Computed values

At the DFT-r2SCAN level, rhombohedral BaBiO$_{3}$ (space group No. 148) shows a length of lattice vector a of 6.196 Å, a cell parameter along the c axis of 14.96 Å, a density ρ of 7.900 g/cm^3, an average nearest-neighbor distance of 2.264 Å and a separation of the closest pair of atoms of 2.126 Å. Experiment gives BaBiO3 (R-3) a = 6.173, c = 15.015 Å (diffraction). Experiment gives BaBiO3 (orthorhombic) a density of 7.88 g/cm³.

According to DFT-r2SCAN, Mg$_{4}$Pd$_{2}$Sn$_{5}$ (space group No. 10) has a length of lattice vector a of 7.598 Å, a lattice parameter b of 3.336 Å and a cell parameter along the c axis of 9.377 Å.

At the DFT-PBEsol level, a slab cut parallel to the (100) plane of Zn$_{2}$In$_{3}$ (approximately 11 Å thick) shows a length of lattice vector a of 4.143 Å, a lattice parameter b of 7.176 Å, an average nearest-neighbor distance of 2.726 Å and a thickness between the outermost atoms of 9.460 Å.

According to DFT-r2SCAN, a Rh-for-Zr substitution in AlB2-type ZrB$_{2}$ (1 of 8 replaced) has a length of lattice vector a of 3.150 Å, a cell parameter along the c axis of 3.531 Å, an average nearest-neighbor distance at the 12-coordinate dopant site of 2.537 Å and an atomic volume change ΔΩ/Ω$_{0}$ of -1.621 %.

At the DFT-r2SCAN level, a Ta-for-Zr substitution in Na$_{2}$ZrTeO$_{6}$ (space group No. 148) (1 of 4 replaced) shows a length of lattice vector a of 5.519 Å, a cell parameter along the c axis of 13.62 Å, an average nearest-neighbor distance at the 6-coordinate dopant site of 1.998 Å and an atomic volume change ΔΩ/Ω$_{0}$ of 0.014 %.

At the DFT-r2SCAN level, Zn substituting for Al in Ni3CuAl4 (space group Im-3m) (1 in 16) shows a length of lattice vector a of 5.764 Å, an average nearest-neighbor distance at the 8-coordinate dopant site of 2.517 Å and an atomic volume change ΔΩ/Ω$_{0}$ of -0.129 %.

At the DFT-r2SCAN level, a Co-for-Li substitution in LiMgH$_{3}$ (space group No. 148) (1 of 8 replaced) shows a length of lattice vector a of 4.928 Å, a cell parameter along the c axis of 13.12 Å, an average nearest-neighbor distance at the 6-coordinate dopant site of 1.811 Å and an atomic volume change ΔΩ/Ω$_{0}$ of -3.105 %.

According to DFT-r2SCAN, a P-for-S substitution (site 4 of 4) in Zr$_{2}$CoS$_{4}$ (space group No. 8) (P doping level: 5%) has a length of lattice vector a of 13.34 Å, a lattice parameter b of 3.673 Å, a cell parameter along the c axis of 6.332 Å, an average nearest-neighbor distance at the doped site of 2.246 Å and an atomic volume change ΔΩ/Ω$_{0}$ of 1.417 %.

At the DFT-r2SCAN level, a Cu-for-Rh substitution in CaRhGe$_{2}$ (space group No. 12) (1 of 8 replaced) shows a length of lattice vector a of 16.39 Å, a lattice parameter b of 8.865 Å, a cell parameter along the c axis of 4.392 Å, an average nearest-neighbor distance at the 5-coordinate dopant site of 2.525 Å and an atomic volume change ΔΩ/Ω$_{0}$ of -0.210 %.

According to DFT-HSE06, a Br-for-Cl substitution in LiH$_{3}$N$_{3}$C$_{3}$O$_{3}$Cl (space group No. 160) (1 of 4 replaced) has a length of lattice vector a of 7.742 Å, a cell parameter along the c axis of 10.21 Å, an average nearest-neighbor distance at the 3-coordinate dopant site of 2.190 Å and an atomic volume change ΔΩ/Ω$_{0}$ of 2.466 %.

At the DFT-r2SCAN level, Sb substituting for Se in CdHg3SeTe3 (space group R3m) (1 in 4) shows a length of lattice vector a of 9.173 Å, a cell parameter along the c axis of 11.23 Å, an average nearest-neighbor distance at the 4-coordinate dopant site of 2.736 Å and an atomic volume change ΔΩ/Ω$_{0}$ of 0.733 %.

According to DFT-PBEsol, UAu$_{2}$Sn (space group No. 166) has a length of lattice vector a of 4.909 Å and a cell parameter along the c axis of 11.98 Å.

According to DFT-r2SCAN, a Co-for-Sn substitution in K2NiF4-type Ba$_{2}$SnO$_{4}$ (1 of 5 replaced) has a length of lattice vector a of 4.131 Å, a cell parameter along the c axis of 13.28 Å, an average nearest-neighbor distance at the 6-coordinate dopant site of 1.996 Å and an atomic volume change ΔΩ/Ω$_{0}$ of -1.605 %.

At the DFT-PBEsol level, a slab cut parallel to the (0001) plane of Sc$_{6}$Sn$_{2}$O (~10 Å thick, indexed on the ordered crystal's axes) shows a length of lattice vector a of 6.263 Å, an average nearest-neighbor distance of 2.397 Å and a thickness between the outermost atoms of 7.733 Å.

According to DFT-r2SCAN, a Si-for-Ge substitution in MgLu$_{2}$Ge$_{2}$ (space group No. 127) (1 of 12 replaced) has a length of lattice vector a of 7.101 Å, a cell parameter along the c axis of 4.127 Å, an average nearest-neighbor distance at the 9-coordinate dopant site of 2.856 Å and an atomic volume change ΔΩ/Ω$_{0}$ of -0.278 %.

According to DFT-PBEsol, a Bi-for-Au substitution in Ba$_{2}$AuS$_{3}$ (space group No. 12) (1 of 5 replaced) has a length of lattice vector a of 6.526 Å, a lattice parameter b of 15.63 Å, a cell parameter along the c axis of 4.226 Å, an average nearest-neighbor distance at the 4-coordinate dopant site of 2.687 Å and an atomic volume change ΔΩ/Ω$_{0}$ of 1.363 %.

At the DFT-PBEsol level, MnCo$_{2}$PtNi$_{4}$ (space group No. 115) shows a length of lattice vector a of 3.554 Å, a cell parameter along the c axis of 7.101 Å, a density ρ of 11.16 g/cm^3, an average nearest-neighbor distance of 2.484 Å and an average distance d$_{avg}$ from Pt to the 12 nearest atoms of 2.535 Å.

At the DFT-r2SCAN level, CaHf11Al4N4 (space group Cm) shows a length of lattice vector a of 6.643 Å, a lattice parameter b of 17.99 Å and a cell parameter along the c axis of 5.923 Å.

According to DFT-r2SCAN, YbZn$_{2}$As$_{2}$ (space group No. 164) has a length of lattice vector a of 4.155 Å and a cell parameter along the c axis of 6.815 Å. Measurements on it find a = 4.16 Å (powder, Guinier X-ray diffraction).

According to DFT-r2SCAN, a Cd-for-Ga substitution in Pt$_{4}$GaSn (space group No. 123) (1 of 4 replaced) has a length of lattice vector a of 3.935 Å, a cell parameter along the c axis of 7.106 Å, an average nearest-neighbor distance at the 8-coordinate dopant site of 2.681 Å and an atomic volume change ΔΩ/Ω$_{0}$ of 2.136 %.

According to DFT-r2SCAN, Ti$_{2}$TaNi$_{2}$Al$_{5}$ (space group No. 127) has a length of lattice vector a of 8.644 Å, a cell parameter along the c axis of 3.924 Å, a density ρ of 5.991 g/cm^3, an average nearest-neighbor distance of 2.502 Å and a separation of the closest pair of atoms of 2.446 Å.

According to DFT-PBEsol, a Hf-for-La substitution (12-fold site) in La$_{2}$Sn$_{5}$ (space group No. 10) (1 of 8 replaced) has a length of lattice vector a of 4.614 Å, a lattice parameter b of 4.661 Å, a cell parameter along the c axis of 17.50 Å, an average nearest-neighbor distance at the 12-coordinate dopant site of 3.231 Å and an atomic volume change ΔΩ/Ω$_{0}$ of -1.519 %.

According to DFT-r2SCAN, a Lu-for-Sc substitution in rock-salt ScSe (space group No. 225) (1 of 16 replaced) has a length of lattice vector a of 5.473 Å, an average nearest-neighbor distance at the 6-coordinate dopant site of 2.762 Å and an atomic volume change ΔΩ/Ω$_{0}$ of 0.634 %.

At the DFT-r2SCAN level, Ti$_{5}$Co$_{6}$Cu (space group No. 12) shows a length of lattice vector a of 7.333 Å, a lattice parameter b of 12.04 Å and a cell parameter along the c axis of 4.045 Å.

At the DFT-r2SCAN level, Co$_{7}$Pd (space group No. 187) shows a length of lattice vector a of 5.062 Å and a cell parameter along the c axis of 4.070 Å.

According to DFT-r2SCAN, a Sn-for-In substitution (site 1 of 2) in In$_{2}$Al$_{4}$P$_{5}$As (space group No. 156) (Sn doping level: 12.5%) has a length of lattice vector a of 3.984 Å, a cell parameter along the c axis of 19.78 Å, an average nearest-neighbor distance at the 4-coordinate dopant site of 2.578 Å and an atomic volume change ΔΩ/Ω$_{0}$ of 0.325 %.

At the DFT-r2SCAN level, a Pt-for-Fe substitution in FeAl (space group No. 221) (Pt doping level: 6.25%) (remark: doubtful: the cells may be in different spin or electronic states, so their differences needn't come from the stated change) shows a length of lattice vector a of 2.926 Å, an average nearest-neighbor distance at the 8-coordinate dopant site of 2.602 Å and an atomic volume change ΔΩ/Ω$_{0}$ of 8.232 %.

At the DFT-PBEsol level, a Ba-for-K substitution in KTlCl$_{2}$ (space group No. 160) (1 of 7 replaced) shows a length of lattice vector a of 4.372 Å, a cell parameter along the c axis of 23.04 Å, an average nearest-neighbor distance at the 6-coordinate dopant site of 3.044 Å and an atomic volume change ΔΩ/Ω$_{0}$ of 2.461 %.

At the r2SCAN+D3(BJ) level, HfZrTiS6 (space group P3m1) shows a length of lattice vector a of 3.581 Å and a cell parameter along the c axis of 17.38 Å.

According to DFT-r2SCAN, a Li-for-Cu substitution (site 2 of 2) in Zr$_{2}$PdNiCu$_{2}$In$_{2}$ (space group No. 115) (1 of 8 replaced) has a length of lattice vector a of 4.513 Å, a cell parameter along the c axis of 6.478 Å, an average nearest-neighbor distance at the 8-coordinate dopant site of 2.836 Å and an atomic volume change ΔΩ/Ω$_{0}$ of 0.231 %.

At the DFT-r2SCAN level, ordered BaHf$_{0.5}$Zr$_{0.5}$O$_{3}$ (space group No. 225) shows a length of lattice vector a of 8.370 Å.

At the DFT-r2SCAN level, Na$_{2}$ZnSi$_{2}$O$_{6}$ (space group No. 43) shows a length of lattice vector a of 7.106 Å, a lattice parameter b of 21.36 Å and a cell parameter along the c axis of 7.405 Å. Measurements on Na2ZnSi2O6 (Fdd2) find a = 7.12, b = 21.503, c = 7.4 Å (diffraction, on the paper's own axes).